DFT results

PET-OMAD-S (machine-learned potential) run on BiF6Ga [R-3], (11-20) biaxial strain, ε = +1% finished: lowest optical phonon frequency at Γ (imaginary shown as negative) = 87.59 cm^-1
optB88-vdW run on Al3As5Ga2 [R3m] finished: hole effective mass m_h* harmonically averaged over directions = 0.175 m₀
HISS run on ZnHg4Te5 [R3m] finished: calculated E_g = 0.55 eV
PBEsol run on Ca2Au [I4/mmm] finished: intrinsic resistivity at 300 K = 11.7 uOhm cm
LDA run on LaInS2 [R-3m] finished: mean atomic volume = 26.8 Å³/atom
LDA run on CaCu2Pb2Sc [P-3m1], (0001) biaxial strain, ε = +1% finished: mean atomic volume = 20.7 Å³/atom
HSE06 run on chalcopyrite BeP2Sn finished: calculated E_g = 1.67 eV
HISS run on CdS2SeZn2 [C222], +1.5% biaxial strain in (001), no Poisson relaxation finished: calculated lowest direct band-gap energy E_dir = 2.254 eV, strain energy E_s = 4.678 meV/atom, average in-plane stress (tensile positive) = 2.406 GPa
HSE06 run on AgAu2In2Sn [P-4m2], -2.25% biaxial strain in (001), no Poisson relaxation (remark: without LO-TO splitting) finished: maximum zone-center phonon frequency (no LO-TO splitting) = 162 cm^-1
PET-OMAD-S (machine-learned potential) run on AsLiSSe [Pm] finished: bulk modulus B = 34 GPa
PET-OMat-S (machine-learned potential) run on HgSSe4Zn4 [R3m] finished: mean atomic volume = 24.2 Å³/atom
rev-vdW-DF2 run on Al2Ir [Immm] finished: mean atomic volume = 14.2 Å³/atom
LDA run on Ge2S5SeSn4 [Cm] (remark: doubtful: it includes the strain energy of another functional's geometry) finished: E_f = -0.43 eV per atom
HSE06 run on AgCd2InSe4 [Cm] finished: conduction-band effective mass = 0.10 m₀
HSE06 run on AlBCo [P4/nmm] (remark: doubtful: it includes the strain energy of another functional's geometry) finished: E_f = -0.11 eV per atom
r2SCAN+rVV10 run on BaSrPb2Br8 [P-1] finished: Ba–neighbour distance averaged over the 6 closest atoms = 3.195 Å
B1WC run on Ba2LaBiO6 [Fm-3m] finished: calculated E_g = 3.96 eV; vs expt.: Ba2LaBiO6 (C2/m): band gap 1.6 eV (optical absorption)
r2SCAN run on CdSe5Sn4 [I4], in the unit cell of Sn4GeSe5 finished: calculated E_g = 0.20 eV
BLYP run on AlNY3 [Pm-3m] (remark: without LO-TO splitting) finished: maximum zone-center phonon frequency (no LO-TO splitting) = 389 cm^-1
optB88-vdW run on CoNiZn2 [P4/mmm] finished: lowest optical phonon frequency at Γ (imaginary shown as negative) = 81.55 cm^-1
r2SCAN run on AlAsBiGa [R3m], in the unit cell of GaAlAsSb finished: average nearest-neighbor distance ⟨d_NN⟩ = 2.515 Å, average Bi-site bond length (4 nearest neighbors) = 2.640 Å
PBEsol run on B2CoFe3 [Fmm2] finished: magnetic moment per atom = 0.99 μB per atom
LDA run on BiSbV2O8 [P2], +4.5% biaxial strain in the (100) plane finished: strain energy E_s = 16.45 meV/atom, average in-plane stress (tensile positive) = 3.711 GPa
PET-OMAD-S (machine-learned potential) run on Ti6Zn2As [P-62m] finished: bulk modulus B = 119 GPa